First-principles data

Task: estimate the r²SCAN result for spinel magnesium thioindate.
Answer: calculated least direct gap 2.20 eV

Q: What does HSE06 give for BaSn3O4 (P-62c)?
A: The calculated least direct gap is 2.56 eV.

Task: estimate the HSE06 result for BaMg2Ga2N4 (Cm).
Answer: calculated least direct gap 3.15 eV and calculated band gap with spin-orbit coupling 3.13 eV

Q: What does HSE06 give for kesterite-type copper zinc tin selenide?
A: The calculated least direct gap is 0.78 eV and the calculated band gap with spin-orbit coupling is 0.70 eV.
As measured, it has a band gap of 1.04 eV and a band gap of 1.0 eV (kesterite, approximate value).

Task: estimate the HSE06 result for C6H12O8·H2O (C2/c).
Answer: calculated least direct gap 7.00 eV

Q: What does HSE06 give for rhombohedral potassium metaniobate (R3m)?
A: The calculated least direct gap is 4.63 eV.

Q: What does r2SCAN+rVV10 give for SrSn3Se4 (strontium tin selenide) (R-3m)?
A: The calculated least direct gap is 0.29 eV.

Q: What does HSE06 give for PbO (P4/nmm)?
A: The calculated least direct gap is 2.97 eV and the calculated band gap with spin-orbit coupling is 2.19 eV.
When PbO (P4/nmm) is measured, the smallest direct gap is 2.84 eV (300 K, optical absorption) and the band gap is 1.9 eV (tetragonal alpha-PbO, optical measurement).